First-principles data

DFT-PBEsol predicts that Ni3Ag3Sn2 (P4mm) (+4.5% shear strain between [110] and [001]) has a DOS near EF (about ±0.2 eV) of 0.585 states/eV per atom, a strain energy of 4.951 meV/atom and a τ of 2.199 GPa.
optB88-vdW predicts that monoclinic PtPdTe2S2 (Pm, #6) (+0.8% biaxial strain in the (001) plane) has a DOS near EF (about ±0.2 eV) of 0.353 states/eV per atom, a strain energy of 0.394 meV/atom and an average of the two in-plane principal stresses (tension taken as positive) of 0.754 GPa.
DFT-r2SCAN gives BC8 elemental tin a DOS near EF (about ±0.2 eV) of 0.218 states/eV per atom and a relative total energy (P63/mmc phase taken as zero) of 82.64 meV/atom.
DFT-PBEsol predicts that tetragonal intermetallic Mn3Fe3Ni4 (P4/mmm, #123) (+2.4% uniaxial strain along [110]) (remark: doubtful) has a DOS near EF (about ±0.2 eV) of 1.178 states/eV per atom, a spin polarization near EF of 32.17 %, a maximum site-projected spin moment of 2.489 μ_B, a strain energy of 3.472 meV/atom and a longitudinal stress in uniaxial tension (+) or compression (−) of 4.374 GPa.
LAK predicts that HgPbO3 (R32) (-1% biaxial strain in the (0001) plane) (remark: doubtful) has a DOS near EF (about ±0.2 eV) of 0.083 states/eV per atom.
revPBE predicts that FeO (Fm-3m) has a DOS near EF (about ±0.2 eV) of 0.675 states/eV per atom, a ⟨vF⟩ of 3.056 10⁵ m/s, a spin polarization near EF of -98.97 % and a maximum site-projected spin moment of 3.531 μ_B. When FeO (Fm-3m) is measured, the ordered moment is 4.03 μB (for Fe, for the composition Fe₀.₉₉O, at 8 K, by neutron diffraction, on a powder).
DFT (LDA) predicts that monoclinic intermetallic PtAgCu4 (Pm, #6) has a DOS near EF (about ±0.2 eV) of 0.291 states/eV per atom.
r²SCAN+rVV10 gives stannite copper manganese tin sulfide (I-42m, #121) (+1.5% uniaxial strain along [100]) a DOS near EF (about ±0.2 eV) of 0.034 states/eV per atom, a spin polarization near EF of 17.71 % and a maximum site-projected spin moment of 4.298 μ_B. Experimentally, unstrained Cu2MnSnS4 (I-42m) has an ordered moment of 4.28 μB (single crystal, for Mn, 2 K, single-crystal neutron diffraction).